Task: estimate the r2SCAN meta-GGA result for the (01-12) surface plane of Sc2W3O12 (scandium tungstate) [R-3c] (remark: may be polar).
Answer: surface energy 1.46 J/m2

Q: What does rev-vdW-DF2 give for TeS2 (tellurium disulfide) [P-3m1]?
A: The density is 4.36 g/cm³ and the energy above competing phases is 26 meV/atom.

Q: What does r2SCAN meta-GGA give for the (113) surface of Sc5Ti2Al13 [P4/mmm]?
A: The work function is 4.02 eV.

Q: What does r2SCAN meta-GGA give for Co2SiP [P2_1/c]?
A: The formation energy is -0.52 eV/atom.

Q: What does r2SCAN+U give for NaCaScWO6 [P2_1]?
A: The formation energy is -2.98 eV/atom.

When Zn2SiO4 (R-3) is measured, the volume is 12.46 Å³/atom (diffraction).
Task: estimate the r2SCAN+rVV10 result for zinc silicate phase II.
Answer: volume 11.2 Å³/atom

Q: What does r2SCAN+rVV10 give for NaAgMgSnO4 [P2_1/c]?
A: The density is 5.75 g/cm³, the energy above competing phases is 4 meV/atom and the cohesive energy is 4.53 eV/atom.

Q: What does QSGW with the vertex give for Ba4Al6O12(O2) [R3m]?
A: The band gap by QSGW with the vertex is 6.99 eV and the least direct gap by QSGW with the vertex is 6.99 eV.

Task: estimate the HSE06 hybrid DFT result for PoO2 (polonium dioxide) [Fm-3m].
Answer: complexity factor of the holes in HSE06 3.9, hole mass in HSE06, in the lightest direction 1.07 mₑ, hole mass in HSE06, in the heaviest direction 1.07 mₑ, least vertical distance from the holes' band to the next, near its edge, in HSE06 2.62 eV, assured complexity factor of the holes in HSE06 3.9 and assured density-of-states mass of the holes in HSE06 2.63 mₑ

Task: estimate the r2SCAN meta-GGA result for Li5Cd2GaGe2O10 [P2_1].
Answer: density 4.61 g/cm³, energy above competing phases 10 meV/atom and cohesive energy 4.43 eV/atom

Task: estimate the HSE06 hybrid DFT result for La4CuAl3O12 [P2_1/c].
Answer: calculated band gap 2.25 eV

Task: estimate the r2SCAN+rVV10 result for Sr4Al6O13 [I-43m].
Answer: net magnetic moment 0.00 μB/atom

Q: What does r2SCAN meta-GGA give for ZnAl [R-3m]?
A: The shear modulus is 22 GPa and the Young's modulus is 61 GPa.

Q: What does DFT (PBEsol) give for NaCaTa2N4 [R-3m]?
A: The density is 8.47 g/cm³, the energy above competing phases is 9 meV/atom and the states at Fermi level is 0.27 per eV per atom.

Task: estimate the r2SCAN+rVV10 result for Ag3SbSe4 [I-42m].
Answer: density 5.82 g/cm³, energy above competing phases 52 meV/atom and cohesive energy 3.01 eV/atom

Task: estimate the r2SCAN+rVV10 result for the (211) surface plane of KTaO3 (potassium tantalate) [Pm-3m].
Answer: surface energy 1.31 J/m2

Task: estimate the r2SCAN meta-GGA result for Zr4SiN2 [Cmcm].
Answer: net magnetic moment 0.00 μB/atom

Q: What does an optimally tuned hybrid (PBE-based, with a spin-orbit correction) give for cubic barium zirconate?
A: The calculated excess of the least direct gap over the band gap, by the optimally tuned hybrid is 0.23 eV.

Task: estimate the r2SCAN meta-GGA result for Ge2TeS [P63mc].
Answer: calculated band gap 0.57 eV

Q: What does r2SCAN meta-GGA give for Fe2CoGa [F-43m]?
A: The bulk modulus is 172 GPa.

Q: What does DFT (PBEsol) give for MgPdIn [F-43m]?
A: The formation energy is -0.44 eV/atom.

Task: estimate the r2SCAN meta-GGA result for Ba16Hf15TeO48 [R3m].
Answer: volume 14.7 Å³/atom

Q: What does the study of doping limits (r2SCAN, against HSE06's band edges) give for Rb2BiNbO6 [P4mm]?
A: The p-type doping limit above the valence-band top is 1.67 eV and the n-type doping limit below the conduction-band bottom is -1.86 eV.

Experiment gives CaAlSiO4F (C2/c) a volume of 10.76 Å³/atom (diffraction).
Task: estimate the r2SCAN meta-GGA result for CaAlSiO4F [C2/c].
Answer: volume 10.8 Å³/atom